Computed values

Q: What does PBEsol give for AlRu2Mo3 [P4/mmm]?
A: The volume is 15 Å³/atom.

Task: estimate the PBE0@PBE result for Al2InBN4 [P-42m] (+1% uniaxial strain along [001]).
Answer: calculated smallest direct gap 3.963 eV

Q: What does PBEsol give for TiAl3-type Ga3Ta (+2.4% biaxial strain in the (001) plane)?
A: The resistivity times mean free path, ρλ (in the basal plane) is 32.88 10⁻¹⁶ Ω m², the resistivity times mean free path, ρλ (along c) is 32.37 10⁻¹⁶ Ω m², the energy relative to the unstrained cell is 16.93 meV/atom and the mean in-plane stress, positive in tension is 6.803 GPa.

Q: What does r2SCAN give for α-germanium telluride [R3m] (-2% biaxial strain in the (0001) plane)?
A: The volume is 28 Å³/atom.
Experimentally, unstrained GeTe (Fm-3m) has a volume of 27.16 Å³/atom (diffraction).

Task: estimate the EAM (force field) result for Heusler AlCu2Zr [Fm-3m].
Answer: volume 15 Å³/atom

Task: estimate the LDA result for AlInP2 [P3m1].
Answer: electron effective mass 0.34 m_e

Q: What does PBE give for Zr2Nb2CN [P4mm]?
A: The calculated band gap is 0.0 eV.

Q: What does PET-MAD-S 1.6 (machine-learned potential) give for layered LCO?
A: The volume is 8 Å³/atom.
Experimentally, LiCoO2 (R-3m) has a volume of 8.06 Å³/atom (diffraction).

Q: What does GW (G0W0@PBE) give for antifluorite magnesium germanide [Fm-3m]?
A: The calculated smallest direct gap is 1.786 eV.
Experiment gives it a smallest direct gap of 1.64 eV.

Q: What does PBEsol give for AlGaSb2 [P-4m2] (+0.75% biaxial strain in the (001) plane) (remark: without LO-TO splitting)?
A: The highest zone-center phonon is 321 cm-1.

Task: estimate the PET-OMAD-S (machine-learned potential) result for Cd2SeTe [P-4m2].
Answer: shear modulus (Hill average) 13.63 GPa, Young's modulus (Hill average) 37.14 GPa, elastic constant C11 69.22 GPa, elastic constant C12 27.18 GPa, elastic constant C13 39.08 GPa and elastic constant C33 55.86 GPa

Q: What does optB88-vdW give for body-centered cubic lithium metal (-3% biaxial strain in the (001) plane)?
A: The resistivity times mean free path, ρλ (in the basal plane) is 9.328 10⁻¹⁶ Ω m², the resistivity times mean free path, ρλ (along c) is 9.314 10⁻¹⁶ Ω m², the energy relative to the unstrained cell is 0.101 meV/atom and the mean in-plane stress, positive in tension is -0.054 GPa.